DFT results

At the DFT (PBEsol) level, TiO2 (space group P42/nmc, No. 137) shows a cell volume per atom of 10 Å³ per atom. Measurements on TiO2 (P42/mnm) find a volume of 10.41 Å³/atom (diffraction).
According to DFT (PBE), SrRu2As2 (space group I4/mmm) has a near-Fermi-level density of states (DOS, window half-width ≈ 0.2 eV) of 0.364 states/eV per atom.
According to MACE-MPA-0 (machine-learned potential), LaTiSi (space group I41md, No. 109) has a cell volume per atom of 24 Å³ per atom.
At the vdW-DF-cx level, ordered Ge0.75Si0.25 (space group P-6m2, No. 187) (remark: doubtful: the gap is so narrow that the bands may be crossed or inverted) shows a theoretical band-gap energy of 0.1 eV.
At the DFT (PBE) level, thortveitite-type Sc2Si2O7 (+1% (001) biaxial strain) shows an energy relative to the unstrained structure of 1.580 meV per atom and an average of the two in-plane principal stresses (tension taken as positive) of 2.250 GPa.
According to Stillinger-Weber (force field), Cd2HgZn3Te6 (space group P3m1) (P3m1 order with 30% unlike pairs) has a cell volume per atom of 31 Å³ per atom.
At the PBE+D3(BJ) level, SnS2 (space group P63/mmc, No. 194) (remark: doubtful) shows a c lattice constant of 11.74 angstrom.
According to GW (G₀W₀@PBE), HfZrO4 (space group Pc) (at 16 GPa) has a theoretical Eg (direct) of 5.958 eV.
At the SevenNet-l3i5+D3(BJ) (machine-learned potential) level, ordered InP0.5As0.5 (space group P-4m2, No. 115) (uniaxial [001] strain of +2%, laterally clamped) (remark: without LO-TO splitting) shows a highest-frequency Γ mode without LO–TO splitting of 315 cm^-1.
At the DFT (PBEsol) level, In2GaAlSe6 (space group P-6m2, No. 187) shows a min. optical phonon freq. at Γ (imag. as negative) of -117.5 cm^-1.
At the PET-OMat-S (machine-learned potential) level, FeCoPdNi (space group Pmmm, No. 47) shows a modulus of rigidity (Hill average) of 82.88 GPa, a modulus of elasticity (Hill average) of 215.5 GPa, a Hill-averaged Poisson ratio of 0.300, a longitudinal wave speed cL in a polycrystal of 5.539 km s⁻¹, a polycrystalline shear wave velocity of 2.962 km s⁻¹ and a Debye temperature from elastic wave velocities of 426.7 K.
According to DFT-LDA, MoVS2Se2 (space group P-6m2, No. 187) (keeping the MoReS2Se2 lattice) has a net magnetization of 0.1 μB per atom.
According to RPBE, ScGa2Al3N6 (space group P3m1, No. 156) has a hole eff. mass (directional harmonic avg.) of 0.718 mₑ.
According to DFT-LDA, W3ZrSi5 (space group Cm, No. 8) has an E_form of -0.3 eV atom⁻¹.
According to HSE06@PBE, ordered W0.5Mo0.5Se2 (space group P-6m2, No. 187) (+1.5% (0001) biaxial strain, out-of-plane dimension fixed) has a theoretical band-gap energy of 1.2 eV. As measured, W0.5Mo0.5Se2 (monolayer, P63/mmc) has an optical gap of 1.57 eV (monolayer, 300 K, photoluminescence).
According to DFT (PBE), SnSiGe2O8 (space group C2/c) has a theoretical band-gap energy of 1.5 eV.